PBEsol run on La2FeAlO6 (I4/m) (remark: not the ground state) finished: E_f = -2.89 eV atom⁻¹
r2SCAN+rVV10 run on MoSnSSe3 (P3m1, no. 156), under 1.5 GPa finished: a = 3.572 angstrom, lattice parameter c = 11.84 angstrom, density = 6.141 g/cm³, mean distance to the closest neighbouring atom = 2.572 angstrom, average Mo-site bond length (6 nearest neighbors) = 2.525 angstrom
r2SCAN+rVV10 run on La3TaO7 (C2221, no. 20) (remark: doubtful) finished: V/N = 15.1 A^3/atom
LDA (VWN) run on Mn8N (Fm-3m, no. 225) (remark: doubtful: the result may owe much to the strain of another method's geometry) finished: magnetization M = 2.56 Bohr magnetons per atom
r2SCAN run on Be2Cd2SeS3 (Pm, no. 6) finished: V/N = 20.0 A^3/atom
PET-MAD-S 1.6 (machine-learned potential) run on Mo5Al (Cmmm, no. 65), in the Ta5Al lattice (remark: without LO-TO splitting) finished: highest phonon wavenumber at q = 0 (without LO–TO splitting) = 284 cm^-1
PBEsol run on wurtzite zinc telluride (P63mc, no. 186), applied [11-20]–[0001] shear of +2.4% finished: theoretical band-gap energy = 1.26 eV; vs measured: ZnTe (P63mc): band gap = 2.3 eV (nanostructure, micro-photoluminescence of single nanowires at room temperature)
HISS run on V6In2N (Fm-3m, no. 225) finished: DOS near E_F (about ±0.2 eV) = 0.619 states/eV per atom
SevenNet-0 (machine-learned potential) run on RbNaTe (P4/nmm, no. 129) (remark: doubtful: it relaxed to a cell whose proportions differ from the given one's by over 8%; without LO-TO splitting) finished: highest phonon wavenumber at q = 0 (without LO–TO splitting) = 143 cm^-1
LAK run on Pd2Ga3 (P-3m1, no. 164) finished: DOS near E_F (about ±0.2 eV) = 0.267 states/eV per atom
HSE06 run on Y2TeSe3 (P-4m2, no. 115) finished: V/N = 24.3 A^3/atom
MS1 run on K3Sc2AlSb3H3 (R3, no. 146) (remark: doubtful) finished: electron band mass = 1.18 mₑ